Calculated properties

compound, space group, system, expt., functional, result
VCa2O3, Immm, +0.8% [010] uniaxial strain, -, HSE06, longest O bond length in the first coordination shell 2.399 angstrom; mean ε_trans -0.141 %
SeIBr, P1, -, -, r²SCAN+D3(BJ), highest Gamma-point phonon wavenumber of the calculated cell 262.2 cm^-1
ordered MnRu2Al1.5In1.5, I4/mmm, -, -, HSE06, net magnetization 0.71 μ_B/atom
LaTaO4 (lanthanum orthotantalate), C2/m, -, LaTaO4 (Cmc21): volume 13.70 Å³/atom (diffraction), r2SCAN, volume per atom 16.7 Å³/atom
Sn3CuBa, I4mm, "under biaxial strain of +1% in the (100) plane, other dimensions fixed", -, BEEF-vdW, "near-Fermi-level density of states (DOS, window half-width ≈ 0.2 eV) 0.313 states/eV per atom; strain energy 1.423 meV atom⁻¹; mean in-plane stress (negative in compression) 0.857 GPa"
NiMg2O3, Immm, -1% [100] uniaxial strain, -, PBE0-1/3, net magnetization 0.00 μ_B/atom
Ni2Y, Fd-3m, -, a = 7.188 Å (MgCu2 type (C15)), PBEsol, "ρ_calc 7.761 g cm⁻³; ⟨d_NN⟩ 2.643 angstrom; unit-cell edge length a 7.068 angstrom; ⟨d_NN⟩ (Y site, 16-fold coordination) 2.963 angstrom"
ordered NaAl0.5Ga0.5Se2, I-42m, -, -, PBEsol, "lowest optical phonon frequency at Γ (imaginary shown as negative) 75.28 cm^-1; relative permittivity ε_r (electronic contribution, averaged over directions) 6.398; zero-frequency electronic refractive index (directional average) 2.529; n_e − n_o 0.299"